Calculated properties

Formula  Symmetry  System  Functional  Remark  Result  measured
HfTaO4  #166  -  PBE  -  electronic DOS in a window of about ±0.2 eV centered on the Fermi energy 0.879 states/eV per atom  -
HfGeN2  #123  -  revPBE  -  formation energy from the elements -0.56 eV atom⁻¹  -
BaSrZrTiO6  Pmm2  -0.75% uniaxial strain along [001]  PBE  -  lattice parameter a 5.764 angstrom; lattice parameter b 5.771 angstrom; cell length c 4.178 angstrom; density ρ 5.497 g/cm³; average distance from each atom to its closest neighbor 2.129 angstrom; smallest first-neighbour distance of barium 2.861 angstrom  -
Lu2NiAlO6  P4/mmm  at 4.5 GPa  PBE  -  lattice parameter a 3.681 angstrom; cell length c 7.288 angstrom; density ρ 8.939 g/cm³; average distance from each atom to its closest neighbor 1.978 angstrom; ⟨d⟩ from the Lu site to its 12 NNs 2.594 angstrom  -
molybdenum diselenide (MoSe2)  -  two-dimensional crystal  HSE06@PBE  -  CBM depth below vacuum 3.54 eV  -
ordered In0.25Al0.75P  #160  -  WC  -  calculated VBM–CBM gap 1.06 eV  -
ordered CuIn0.5Al0.5O2  #164  -0.5% uniaxial strain parallel to [0001]  PBE  -  energy difference ΔE with respect to the unstrained lattice 0.345 meV atom⁻¹; uniaxial stress σ (positive in tension) -1.685 GPa  -
Hf2Zr2SnS10  #164  biaxially strained by +1.5% in the (0001) plane  PBE+D3(BJ)  -  volume 22.3 Å³ per atom  -
HfSn2GeO8  #47  biaxially strained by -0.8% in the (100) plane  r2SCAN  -  volume 11.4 Å³ per atom  -
Mo6PtAl  Pm-3  +3% uniaxial strain along [110]  PBEsol  -  electronic DOS in a window of about ±0.2 eV centered on the Fermi energy 0.550 states/eV per atom; energy difference ΔE with respect to the unstrained lattice 11.93 meV atom⁻¹; uniaxial stress σ (positive in tension) 8.479 GPa  -
Cd2HgS3  #156  -  r2SCAN  -  calculated VBM–CBM gap 0.74 eV  -
CaVAsO6  #8  -  PBE0  -  calculated Eg (direct) 4.724 eV  -
zincblende Si0.5Ge0.5  -  -  PBE  -  longitudinal acoustic velocity (polycrystalline average) 6.264 km s⁻¹; vt (polycrystal) 3.824 km s⁻¹; Debye temperature from elastic constants 448.0 K  -
ordered Zr0.25Ti0.75Si  #25  -  PBEsol  -  lattice parameter a 3.661 angstrom; lattice parameter b 7.491 angstrom; cell length c 4.439 angstrom; density ρ 4.735 g/cm³; average distance from each atom to its closest neighbor 2.607 angstrom  -
MoPtS3Se  #6  -  r2SCAN+rVV10  -  formation energy from the elements -0.50 eV atom⁻¹  -
dhcp aluminum  -  -  SevenNet-0 (machine-learned potential)  -  volume 16.5 Å³ per atom  Al (Fm-3m): volume 16.60 Å³/atom (diffraction)
Al3P2As  #25  -  HSE06@PBE  -  calculated Eg (direct) 2.145 eV  -
rocksalt silver chloride  #225  at the lattice parameters of NaCl  r2SCAN+D3(BJ)  without LO-TO splitting  top zone-centre optical mode 120 cm-1  unstrained AgCl (Fm-3m): highest zone-centre phonon 105 cm⁻¹ (290 K, far-infrared reflection)
CoNbF7  #11  -  PBE+U  -  lattice parameter a 5.332 angstrom; lattice parameter b 8.001 angstrom; cell length c 6.846 angstrom; lattice parameter β (conventional cell) 112.8 degrees  -
Mn3CuAs2  #99  +1.2% uniaxial strain parallel to [110]  PET-OMat-S (machine-learned potential)  -  volume 14.0 Å³ per atom  -
Nb6AlSb  #200  -  PBEsol  -  volume 17.9 Å³ per atom  -
Cd2BiTaO6  R-3  -3% biaxial strain in the (0001) plane, other dimensions held  LAK  doubtful  direction-averaged hole mass mh (harmonic mean) 0.657 mₑ  -
TiNi4Al  #216  biaxially strained by -2.4% in the (001) plane  CHGNet 0.3.0 (machine-learned potential)  -  volume 12.0 Å³ per atom  -
InBSb2  #160  at 1.5 GPa  AM05  -  volume 25.0 Å³ per atom  -
VTaN2  P-3m1  -  r2SCAN  -  electronic DOS in a window of about ±0.2 eV centered on the Fermi energy 0.395 states/eV per atom; mean carrier speed at the Fermi energy 2.941 10⁵ m/s  -
ordered Sn0.5Si0.5C  #115  biaxially strained by +0.5% in the (100) plane  HSE06@PBE  -  calculated Eg (direct) 2.813 eV  -
silver iodide (AgI)  #216  initial space group I-4m2  PBEsol  -  E − EWZ -0.07 meV atom⁻¹  -
GeSi2  #12  +3% biaxial strain parallel to (001), zero out-of-plane strain  PW91  -  calculated Eg (direct) 1.011 eV  -
SiO2  C2/c  -  PBEsol  without LO-TO splitting  top zone-centre optical mode 1237 cm-1  SiO2 (rutile (stishovite), P42/mnm): highest zone-centre phonon 967 cm⁻¹ (Raman scattering)
RuNiCo2  P4/mmm  at 6 GPa  PBE  doubtful  net spin moment 1.19 μB/atom  -
Pt3Al  Pm-3m  -  PBEsol  -  formation energy from the elements -0.70 eV atom⁻¹  Pt3Al (P4/mbm): formation enthalpy -280 kJ/mol (quoted from the de Boer 1988 and Pretorius 1991 compilations)
cubic cesium lead bromide  -  -  PBE  -  volume 43.4 Å³ per atom  volume 40.45 Å³/atom (diffraction)